DFT results

r2SCAN+rVV10 gives lanthanum tin selenide (LaSnSe) [P4/nmm] a formation energy of -1.56 eV atom⁻¹.
r2SCAN+rVV10 predicts that Ga2TeS2 [I4_1md] has a formation energy of -0.69 eV atom⁻¹.
r2SCAN+U gives silver ferrite [I-42d] a formation energy of -1.08 eV atom⁻¹.
r2SCAN gives the K-Au-Sn compound K4Au5Sn [C2/m] (spin-restricted) a formation energy of -0.34 eV atom⁻¹.
r2SCAN predicts that potassium rhodium oxide (KRh3O6) [P-31m] has a formation energy of -1.08 eV atom⁻¹.
r2SCAN+rVV10 gives elpasolite Cs2NaGdBr6 (remark: the magnetic order is undecided) a highest magnetic moment on any atom of 6.96 μ_B, a magnetization of 0.23 T and an energy advantage of parallel spin alignment over the best alternative arrangement of 0.0 meV per magnetic atom.
r2SCAN predicts that the (01-11) surface plane of Mg-Pd-Al compound MgPd2Al2 [P-3m1] has a γ_surf of 1.19 J/m2.
PBE gives dicalcium plumbide [Pnma] a cell volume per atom of 33.1 Å³/atom.
r2SCAN gives ytterbium tantalum oxide (YbTaO3) [Pnma] a cell volume per atom of 12.2 Å³/atom.
r2SCAN+rVV10 predicts that sodium dihydrogen phosphate [Cc] has a magnetization M of 0.00 μB/atom.
HSE06 gives copper iron sulfide [Cm] a calculated min. direct gap of 1.24 eV. When CuFeS2 (I-42d) is measured, the smallest direct gap is 0.76 eV (film, spectroscopic ellipsometry).
RPBE gives the Hf-Zr-Co compound HfZrCo4 [F-43m] (compare: unasked) a GGA-RPBE atomic volume of 14.04 Å³/atom, a RPBE formation energy of -0.315 eV atom⁻¹ and a maximum atomic moment m_max at the RPBE level of 0.82 μ_B.
r2SCAN gives scandium rhodium boride (Sc2Rh5B2) [Pbam] a formation energy of -0.78 eV atom⁻¹.
r2SCAN+U predicts that lithium vanadium tungsten chloride (LiVWCl6) [P312] has a cell volume per atom of 22.9 Å³/atom.
r2SCAN gives LaMnAl [P4/nmm] a formation energy of -0.28 eV atom⁻¹.
r2SCAN+rVV10 predicts that the Gd-Ag compound GdAg2 [I4/mmm] has a highest magnetic moment on any atom of 7.14 μ_B, a magnetization of 0.00 T, a magnitude of the spin polarisation of the Fermi-level density of states of 0.0 % and an energy advantage of parallel spin alignment over the best alternative arrangement of -13 meV per magnetic atom.
PBEsol gives silver antimonide (Ag3Sb) [Pmmn] a cell volume per atom of 18.6 Å³/atom. Experiment gives it a volume of 19.03 Å³/atom (diffraction).
r2SCAN+rVV10 gives Cs2Tl4SbF9 [P1] a cell volume per atom of 20.8 Å³/atom.
r2SCAN predicts that lithium magnesium nickel oxide (Li2Mg5Ni3O10) [P1] has a magnetization M of 0.00 μB/atom.
r2SCAN predicts that ZnNi(CN)2 [P-4m2] (remark: the magnetic order is undecided) has a magnetization M of 0.00 μB/atom.
PBE force theorem, Monte Carlo predicts that cesium iron oxide (CsFeO2) [I-42d] (transition: Néel) has an AFM transition temperature T_N from force-theorem Jij of 1679 K.
PBE predicts that sodium aluminum germanide (NaAlGe) [P4/nmm] has a mass per unit volume of 3.13 g/cm^3, a decomposition energy ΔEd (compound minus competing phases) of -87 meV/atom, an atomization energy per atom of 2.94 eV atom⁻¹ and an electronic DOS g(EF) of 0.18 per eV per atom.
PBE gives barium vanadium oxide (Ba2V5O9) [P4/mmm] a calculated Eg of 0.00 eV.
rev-vdW-DF2 predicts that thallium lutetium mercury selenide (TlLuHgSe3) [Cmcm] has a formation energy of -0.89 eV atom⁻¹.
r2SCAN predicts that cesium lead sulfide (Cs2Pb2S3) [R32] has a mass per unit volume of 4.35 g/cm^3 and an atomization energy per atom of 3.16 eV atom⁻¹.
r2SCAN predicts that KLuP2S6 [P-1] has a cell volume per atom of 22.5 Å³/atom.
r2SCAN gives Y3IrPd2Tl3 [P-6] a magnetization M of 0.00 μB/atom.
PBE force theorem, Monte Carlo predicts that manganese cobalt silicide (MnCoSi) [Ima2] (transition: Curie) has a force-theorem Curie point of 769 K.
r2SCAN+U+rVV10 predicts that Li2MnCl4 [Fd-3m] has a mass per unit volume of 2.46 g/cm^3 and a decomposition energy ΔEd (compound minus competing phases) of 29 meV/atom.
r2SCAN linear response, Monte Carlo gives InVCl2F2 [P4/mmm] a linear-response Néel temperature TN of 44 K.
r2SCAN gives iron rhodium silicide (Fe2RhSi) [P4/nmm] an energy of antiparallel relative to parallel spins with identical cell and atomic positions of 57.6 meV per magnetic atom, a Δ(E_↑↓ − E_↑↑) per 1% increase in cell volume of -0.49 meV per magnetic atom, a ratio of local moment magnitudes in the ferromagnetic state to those in the antiferromagnetic state of 1.05 and a volume expansion with ferromagnetically aligned spins relative to antiferromagnetically aligned spins of -0.15 %.
PBE gives lithium titanium sulfide (Li2TiS3) [C2/m] a mass per unit volume of 2.65 g/cm^3, a decomposition energy ΔEd (compound minus competing phases) of -23 meV/atom and an atomization energy per atom of 4.31 eV atom⁻¹.